Computed values

Within MACE-MPA-0+D3(BJ) (machine-learned potential), CdMg2O4Zn (space group Pm, no. 6) is found to have a volume of 13.0 Å³/atom.
Within LDA, HfSnO4 (space group Pmn21) (+1% uniaxial strain along [001]) is found to have a volume of 12.2 Å³/atom.
Within LDA, rocksalt NTi is found to have a volume of 9.1 Å³/atom. In the lab, NTi (Fm-3m) shows a volume of 9.51 Å³/atom (diffraction).
Within HSE06, BaO9W7 (space group P4/mmm, no. 123) is found to have a volume of 11.9 Å³/atom.
Within LDA, As3Ga4Sb (space group Cm, no. 8) (uniaxial strain ∥ [001]: +3%) is found to have a volume of 24.3 Å³/atom.
F4Si (space group C2/c, no. 15) was studied in r2SCAN+D3(BJ) (remark: doubtful: two programs disagree under rev-vdW-DF2), where its volume equals 13.1 Å³/atom. In the lab, F4Si (I-43m) shows a volume of 15.83 Å³/atom (diffraction).
HfPd9Si2 (space group P4/mmm) was studied in HISS, where its volume equals 14.6 Å³/atom.
Ba3TiO5 (space group P-43m) was studied in MS2, where its volume equals 19.7 Å³/atom.
Within PET-MAD-S 1.6 (machine-learned potential), AlO4W (space group P-421m, no. 113) is found to have a volume of 10.1 Å³/atom. Experimentally, AlO4W (C2/m) has a volume of 9.78 Å³/atom (diffraction).
Within PET-OMat-S (machine-learned potential), MgCo2O4 (space group Fd-3m) is found to have a volume of 9.7 Å³/atom.
Within r2SCAN, Ag2Se2SnTe2Zn (space group C2, no. 5) is found to have a volume of 29.1 Å³/atom.
Sn2MgO3 (space group Pmn21) (+1% biaxial strain in the (001) plane) was studied in PET-OMAD-S (machine-learned potential), where its volume equals 19.0 Å³/atom.